[r²SCAN0] AsSeBr (P3m1): calculated E_g (direct) = 2.311 eV
[PBEsol+D3(BJ)+U] CaZn4Se5 (I-4m2): calculated E_g (direct) = 1.532 eV
[GGA-PBEsol] YScV2O8 (I-4): calculated E_g (direct) = 2.543 eV
[HLE17] SrV2O6 (C2/m), at 4 GPa: calculated E_g (direct) = 2.513 eV
[HSE] CsRbAuI (F-43m): calculated E_g (direct) = 3.633 eV
[HSE] Ga2AlN3 (P3m1), +3% uniaxial strain along [0001]: calculated E_g (direct) = 3.346 eV; vs experimental value: Ga2AlN3 (alloy, P63mc): band gap = 4.09 eV (film, photoluminescence peak)
[GW (G0W0@r²SCAN)] CdAlSbTe (R3m): calculated E_g (direct) = 1.922 eV
[r²SCAN50] OsTeSe (Pmn21): calculated E_g (direct) = 3.764 eV
[PBE0] Cu4Zn2Si2Se5S3 (P1), +4.5% shear strain between [001] and [100]: calculated E_g (direct) = 2.764 eV
[HSE06@PBE] LiInSe2 (I41/amd): calculated E_g (direct) = 1.734 eV; vs experimental value: LiInSe2 (Pna21): band gap = 2.85 eV
[HSE] Rb2AuF (R-3m): calculated E_g (direct) = 3.176 eV
[DD-r²SCANH] β-V2O5 (P21/m), +1.2% biaxial strain in the (001) plane: calculated E_g (direct) = 3.488 eV; vs experimental value: unstrained V2O5 (Pmmn): smallest direct gap = 2.3 eV (powder, diffuse reflectance)